Computed values

According to PET-OMAD-S (machine-learned potential), TaZrAg [Cmme, No. 67] has an average volume per atom of 18.6 A^3/atom.

According to DFT (LDA), Cd2Zn2SeS3 [P1, No. 1] has a calculated bandgap energy of 0.88 eV.

According to DFT-PBEsol, InScO3 [P63/mmc] (remark: without LO-TO splitting) has a highest phonon wavenumber at q = 0 (without LO–TO splitting) of 634 cm^-1.

According to DFT (r2SCAN), GaIn5As2P4 [C2, No. 5] has an average electron effective mass of 0.06 m_e.

According to PBEsol+D3, KSnFI2 [P21/m] has a hole effective mass (harmonic mean over directions) of 1.065 m_e.

According to PET-MAD-S 1.6 (machine-learned potential), AuCu2In [P4/mmm] has a shear modulus (VRH average) of 31.38 GPa, an isotropic Young's modulus in the Voigt–Reuss–Hill (VRH) scheme of 86.09 GPa, an isotropic Poisson ratio (VRH) of 0.372, a longitudinal acoustic velocity (polycrystalline average) of 3.598 km/s, a transverse acoustic velocity v_T in polycrystalline form of 1.627 km/s and a θ_D from the mean sound velocity of 219.7 K.

According to rSCAN, GaTaO4 [Cmmm] (+1% uniaxial strain along [100]) has a calculated bandgap energy of 2.43 eV. In experiments on unstrained GaTaO4 (P2/c), the band gap is 4.61 eV (powder, diffuse reflectance).

At the r2SCAN+rVV10 level, WTiS2Te2 [P-6m2, No. 187] (ε_[11-20] = +1%, uniaxial) shows a magnetic moment per atom of 0.03 μ_B/atom.

At the DFT (r2SCAN) level, VTiGe2Si2 [C2, No. 5] shows an E_form of -0.33 eV/atom.

According to DFT-PBEsol, GaCuAuLa [R3m, No. 160] has an incompressibility of 87 GPa.

According to PBEsol on HSE06 bands + SOC, Te2Se [R3m, No. 160] (-2% (0001) biaxial strain) has a one-third of the trace of the electron mobility tensor at room temperature of 565.2 cm²/(V s), an electron mobility at room temperature averaged over directions in the strained plane of 668.1 cm²/(V s), a 300 K electron mobility, perpendicular to the plane of strain of 359.4 cm²/(V s), a hole mobility μ_h at room temperature (averaged over directions) of 40.28 cm²/(V s), an in-plane averaged hole mobility μ_h (strained plane, T = 300 K) of 42.96 cm²/(V s) and a hole mobility perpendicular to the strained plane at room temperature of 34.94 cm²/(V s).

At the PET-OMat-S (machine-learned potential) level, InCdCsBr2Cl4 [C2, No. 5] shows an E_form of -1.44 eV/atom.

According to WC, ZrK2H6 [P-62m, No. 189] has a calculated smallest valence-to-conduction band gap at the same k-point of 3.783 eV.

According to DFT-PBEsol, ordered Mg0.75Cd0.25O [P-43m, No. 215] has an incompressibility of 115 GPa.

According to DFT (LDA), PtSBr2 [P21/m] (+2% biaxial strain in the (100) plane, other dimensions held) has an energy difference ΔE with respect to the unstrained lattice of 4.824 meV per atom and a mean in-plane stress σ_∥ (positive = tensile) of 1.634 GPa.

According to PET-OMat-S (machine-learned potential), ordered Cs0.2Rb0.8Cl [Immm, No. 71] has an average volume per atom of 39.0 A^3/atom.